First-principles data

We ran r²SCAN+D3(BJ) on C3H5NS2 (P-1) (at 3 GPa) and found that its volume is 9 Å³ per atom. In the lab, C3H5NS2 (P-1) at ambient pressure shows a volume of 11.34 Å³/atom (120 K, diffraction). We ran MS-B86bl on Al6ScMg (P4/mmm) (+0.5% biaxial strain in the (001) plane) and found that its volume is 18 Å³ per atom. We ran DFT-r2SCAN on Bi4La2O9 (C2) and found that its volume is 17 Å³ per atom. We ran rVV10 on SnPtSSe3 (Pm) and found that its volume is 23 Å³ per atom.